Simulation summary

compound & symmetry & experimental value & method & average volume per atom [Å³ per atom] \\
\hline
1T-TiSe$_{2}$ & P$\bar{3}$m1 & volume = 21.60 Å³/atom (diffraction) & PBE+D3(BJ) & 20.5 \\
Ga$_{5}$P$_{4}$As & Imm2 & - & MACE-MPA-0 (machine-learned potential) & 21.4 \\
ZrTiSi4 & Pm & - & PBEsol & 15.1 \\
Lu$_{2}$GeSiO$_{7}$ & Cm & - & MACE-MPA-0 (machine-learned potential) & 13.2 \\
AlScY$_{2}$N$_{4}$ & I4/mmm & - & PBE & 12.7 \\
AuLi$_{3}$ & Fm$\bar{3}$m & volume = 15.64 Å³/atom (diffraction) & MACE-MPA-0 (machine-learned potential) & 15.6 \\
Ge$_{2}$SSe & P2$_{1}$/m & - & rVV10 & 23.6 \\
Na$_{3}$ClI$_{2}$ & P$\bar{3}$m1 & - & PBE & 30.7 \\
Hg3Zn2CdS3Se3 & P31m & - & r²SCAN & 25.3 \\
MoWTaAs$_{3}$ & Pm & - & PBE & 16.9 \\
MgSiP$_{2}$ & R$\bar{3}$m & MgSiP2 (I-42d): volume = 20.65 Å³/atom (diffraction) & PBE & 16.7 \\
chalcopyrite AgInSe2 & I-42d & volume = 27.27 Å³/atom (diffraction) & r²SCAN+D3(BJ)-ATM & 27.7 \\
W$_{2}$NbTaS$_{8}$ & Pmm2 & - & GFN1-xTB (tight binding) & 16.8 \\
GeSi3 & R3m & - & PBEsol & 20.6 \\
Cd$_{2}$SSe & Pmc2$_{1}$ & - & PET-OMat-S (machine-learned potential) & 28.0 \\
PbScY & I4/mmm & - & PET-OMat-S (machine-learned potential) & 27.5 \\